Calculated properties

LiCuPbN2 (P-4m2) / DFT (PBEsol) / lowest zone-center optical phonon frequency (negative if imaginary): -35.36 1/cm
Fe2CoNi (P4/mmm), [100] axis strained uniaxially by -2.25% / r2SCAN+rVV10 / net magnetic moment μ: 1.95 Bohr magnetons per atom
V2S3Se (P-6m2) / PBE+D3(BJ) / density of states N(E) averaged over approximately EF ± 0.4 eV: 0.513 states/eV per atom / DOS spin polarization near EF: -17.53 % / maximum spin magnetic moment on a single atom: 0.729 μB
FeSi-type CrSi, +1% (001) biaxial strain / DFT (PBE) / density of states N(E) averaged over approximately EF ± 0.2 eV: 1.087 states/eV per atom
RbLi6BiO6 (R-3m) / MACE-MPA-0 (machine-learned potential) / elastic stiffness constant C44: 51.08 GPa / Poisson's ratio (Voigt–Reuss–Hill average): 0.253 / longitudinal sound velocity vl (polycrystalline): 5.977 km s⁻¹ / polycrystalline transverse sound velocity: 3.437 km s⁻¹ / Debye temperature from elastic wave velocities: 503.8 K
In4ScAlN6 (P3m1) / DFT (PBEsol) / cell volume per atom: 14.4 Å3/atom
GeSi4C5 (I-4m2) / GFN1-xTB (tight binding) / cell volume per atom: 11.5 Å3/atom
NiAs-type MoN (P63/mmc) / DFT (PBE) / unit cell dimension a: 2.862 angstrom / c: 5.685 angstrom / crystal density: 9.057 g cm⁻³ / average nearest-neighbor distance ⟨dNN⟩: 2.179 angstrom / shortest N–neighbor distance in the first coordination shell: 2.179 angstrom / longest N–neighbour distance in the first coordination sphere: 2.179 angstrom; vs experiment: MoN (hexagonal): density = 9.18 g/cm³ (theoretical (full) density)
PdCdSb3 (I4mm) / DFT (PBEsol) (remark: doubtful) / density of states N(E) averaged over approximately EF ± 0.2 eV: 0.490 states/eV per atom
Cs2FCl (P4/mbm) / vdW-DF-C09 / formation energy per atom: -2.66 eV atom⁻¹
Ba2ZrTiO6 (Fm-3m), [001] axis strained uniaxially by +1% / rigid-ion Morse (force field) / ΔE vs. the undeformed cell: 0.757 meV/atom / axial stress under uniaxial loading (tensile positive): 1.740 GPa
Au2Si (Fd-3m) / DFT (PBE) / crystal density: 12.00 g cm⁻³ / average nearest-neighbor distance ⟨dNN⟩: 2.901 angstrom / unit cell dimension a: 7.760 angstrom / mean bond length between the Si site and its 16 nearest neighbours: 3.253 angstrom
NbTi3Si4 (Pm) / vdW-DF-cx / formation energy per atom: -0.77 eV atom⁻¹
Mg4SnSiO8 (F-43m) / PBE0 / calculated smallest direct gap: 5.711 eV
In3PSb2 (I4/mmm), +1.6% uniaxial strain along [100] / r2SCAN meta-GGA / cell volume per atom: 26.0 Å3/atom
BaCaZr2O6 (Imm2), on the lattice of BaCaTi2O6 / RPBE / electron effective mass m*: 0.91 m₀
ZrO2 (Pa-3), under 8 GPa pressure / DFT (PBEsol) / calculated smallest direct gap: 3.993 eV; vs experiment: ZrO2 (monoclinic, P21/c) at ambient pressure: smallest direct gap = 5.3 eV (electron energy loss spectroscopy)
SnSiGe2 (Cm), -1% (100) biaxial strain / GFN1-xTB (tight binding) / cell volume per atom: 25.1 Å3/atom
monoclinic BaBiO3 (C2/m) / r2SCAN meta-GGA / cell volume per atom: 16.6 Å3/atom; vs experiment: volume = 16.35 Å³/atom (diffraction)
Co (Fm-3m) / DFT-LDA / Debye temperature from elastic wave velocities: 551.8 K; vs experiment: Debye temperature = 410 K (cubic)
SnGeO4 (Cmmm), [100] axis strained uniaxially by +1.5% / DFT (PBEsol) / unit cell dimension a: 6.547 angstrom / b: 6.574 angstrom / c: 3.039 angstrom / crystal density: 6.483 g cm⁻³ / average nearest-neighbor distance ⟨dNN⟩: 1.941 angstrom / shortest Ge–neighbor distance in the first coordination shell: 1.911 angstrom
Li2MgMn3O8 (R-3m), -1.2% uniaxial strain along [0001] / PET-OMat-S (machine-learned potential) / ΔE vs. the undeformed cell: 0.768 meV/atom / axial stress under uniaxial loading (tensile positive): -1.990 GPa
NaSn2As2 (R-3m) / DFT-LDA / cell volume per atom: 24.9 Å3/atom; vs experiment: volume = 25.55 Å³/atom (diffraction)
GaB3P4 (Amm2), Ima2 configuration / DFT (PBEsol) / crystal density: 3.460 g cm⁻³ / average nearest-neighbor distance ⟨dNN⟩: 2.014 angstrom / unit cell dimension a: 3.341 angstrom / b: 6.757 angstrom / c: 9.611 angstrom
ScFe6Ge6 (P6/mmm), ferromagnetic order / DFT (PBEsol) (remark: doubtful: it includes the strain energy of another functional's geometry) / formation energy per atom: -0.34 eV atom⁻¹
SrNb2C2 (P2/m), +1% (010) biaxial strain / DFT (PBEsol) / density of states N(E) averaged over approximately EF ± 0.2 eV: 0.634 states/eV per atom / ΔE vs. the undeformed cell: 2.624 meV/atom / average in-plane normal stress (+ tensile, − compressive): 2.482 GPa
fluorite CdF2 (Fm-3m), under 4.5 GPa pressure / PET-MAD-S 1.6 (machine-learned potential) / cell volume per atom: 12.5 Å3/atom; vs experiment: CdF2 (Fm-3m) at ambient pressure: volume = 13.03 Å³/atom (diffraction)
Pb3PSb (P3m1), at 2 GPa / PBE+D3(BJ) / calculated energy gap: 0.00 eV
orthorhombic tridymite (SiO2) (C2221) / GLLB-SC / calculated energy gap: 9.96 eV; vs experiment: SiO2 (α-quartz, P3121): band gap = 8.9 eV
In3Al3N4As2 (P3m1) / MACE-MPA-0 (machine-learned potential) / lowest zone-center optical phonon frequency (negative if imaginary): 45.35 1/cm
Al2O3 (R3m), [0001] axis strained uniaxially by +1.6% / DFT-LDA / cell volume per atom: 8.9 Å3/atom; vs experiment: unstrained Al2O3 (R-3c): volume = 8.48 Å³/atom (diffraction)
Sb6S2Se3Te4 (Cm) / PBE+D3(BJ) / unit cell dimension a: 21.22 angstrom / b: 4.097 angstrom / c: 9.838 angstrom / crystal density: 6.144 g cm⁻³ / average nearest-neighbor distance ⟨dNN⟩: 2.867 angstrom / lattice angle β of the conventional cell: 103.0 deg